PET-OMat-S (machine-learned potential) run on layered LiNbO₂, under biaxial strain of +0.8% in the (11-20) plane finished: average volume per atom = 10 A^3/atom [lab value: unstrained LiNbO2 (P63/mmc): volume = 9.66 Å³/atom (diffraction)]
LDA run on AlInSSe2 (Cc) finished: average volume per atom = 25 A^3/atom
HISS run on ordered Mg₀.₇₅Zn₀.₂₅Te (P-43m, cubic), under biaxial strain of +1.5% in the (111) plane finished: calculated electronic band gap = 2.9 eV
PET-OMAD-S (machine-learned potential) run on LaYGaAl (F-43m, cubic) finished: lowest optical phonon frequency at Γ (imaginary shown as negative) = 130.5 1/cm
PBEsol run on ZnScAlSe₃Te (P1, triclinic) finished: heat of formation = -0.9 eV atom⁻¹
PBEsol run on Tl₂SnTe (I-42d, tetragonal) finished: incompressibility = 29 GPa
LDA run on CsAlC2S6 (R-3) finished: calculated electronic band gap = 0.9 eV
PBEsol run on Ti₆Ga₂C (P-62m, hexagonal) finished: lowest optical phonon frequency at Γ (imaginary shown as negative) = 114.3 1/cm, ab-plane electron-phonon resistivity at room temperature = 142.0 μΩ·cm, 300 K lattice-scattering resistivity along c = 19.48 μΩ·cm, e-ph coupling constant = 0.327, conduction-electron mean free path at room temperature = 3.365 nm
r²SCAN+D3(BJ) run on TiPt₂Se₃Te₃ (P3m1, trigonal) finished: lowest optical phonon frequency at Γ (imaginary shown as negative) = 25.98 1/cm
LDA run on MnNi2Al (Fm-3m) finished: net spin moment = 1.0 Bohr magnetons per atom
rVV10 run on AuYTe2 (R3m) finished: average volume per atom = 34 A^3/atom
HSE06 run on PdFe8 (I4/mmm) finished: net spin moment = 2.6 Bohr magnetons per atom
SevenNet-l3i5 (machine-learned potential) run on Pb2Ti3O8 (C2/m), +1% biaxial strain in the (010) plane finished: elastic strain energy = 1.066 meV per atom, average in-plane stress (σ_xx + σ_yy)/2 (tensile > 0) = 1.180 GPa
r2SCAN run on PtCu₆Zn (P4/mmm, tetragonal) finished: mass density = 10.90 g/cm^3, avg. NN distance r_NN = 2.560 Å, length of lattice vector a = 5.172 Å, c = 3.654 Å, mean Pt-site bond distance (CN = 12) = 2.600 Å
PBEsol run on Y₂SSe₂ (Immm, orthorhombic) finished: static k value = 17
r2SCAN run on NaCd₂AlS₄ (I-42m, tetragonal) finished: direction-averaged hole mass m_h (harmonic mean) = 0.843 m_e
AK13 run on ordered InTe₀.₅S₀.₅ (Pmn2₁, orthorhombic) finished: direction-averaged hole mass m_h (harmonic mean) = 0.535 m_e
PBEsol run on RhIr (P-3m1, trigonal) finished: intrinsic resistivity at 300 K = 9 μΩ·cm
PBEsol run on ordered Hf₁.₅Ti₀.₅CGe (P3m1, trigonal) finished: elastic stiffness coefficient c44 = 117.9 GPa, Poisson's ratio (Voigt–Reuss–Hill average) = 0.242, polycrystalline longitudinal sound velocity = 5.355 km s⁻¹, polycrystalline transverse sound velocity = 3.126 km s⁻¹, Debye temperature (elastic) = 419.4 K
r²SCAN+rVV10 run on Co₃Al₂B₂ (Cmmm, orthorhombic) finished: DOS within ~0.2 eV of E_F = 0.615 states/eV per atom
HSE06 run on Au2C (P63/mmc), on the lattice of Au2B (remark: without LO-TO splitting) finished: highest phonon wavenumber at q = 0 (without LO–TO splitting) = 256 1/cm
PBEsol run on BiSbO₄ (I4₁/a, tetragonal) finished: effective mass of electrons = 0.74 m_e
PET-OMat-S (machine-learned potential) run on Cs₂Al₂As₂S (C2/m, monoclinic), at 8 GPa finished: average volume per atom = 25 A^3/atom
LDA run on CaMg₅P₄ (P-3m1, trigonal) finished: average volume per atom = 20 A^3/atom
r2SCAN run on Ge2Sn3 (Imma) finished: incompressibility = 51 GPa
HSE06 run on wurtzite-derived Mg₂SbN₃, -2.4% strain along the [001] axis, no transverse cell relaxation finished: calculated electronic band gap = 2.8 eV
WC run on Sn₂CrMoS₈ (P3m1, trigonal) (remark: not the ground state; doubtful: it includes the strain energy of another functional's geometry) finished: heat of formation = -0.4 eV atom⁻¹
MACE-MPA-0 (machine-learned potential) run on Cs₂NaAsBrCl₅ (I4mm, tetragonal) finished: polycrystalline transverse sound velocity = 1.759 km s⁻¹, Debye temperature (elastic) = 184.0 K
PET-OMAD-S (machine-learned potential) run on ordered Ga₀.₆Al₀.₄Bi (I-4m2, tetragonal) finished: lowest optical phonon frequency at Γ (imaginary shown as negative) = 29.09 1/cm
PBEsol run on NiCu5Sn2 (Amm2) finished: calculated electronic band gap = 0.0 eV
HSE06 run on BeZnSi₂SbP₃ (P1, triclinic) finished: calculated electronic band gap = 1.5 eV
SCAN0 run on delafossite LaCuO2 (R-3m), +1% uniaxial strain along [11-20] finished: calculated direct gap E_g,dir = 4.836 eV, elastic strain energy = 0.534 meV per atom, uniaxial stress σ (positive in tension) = 1.363 GPa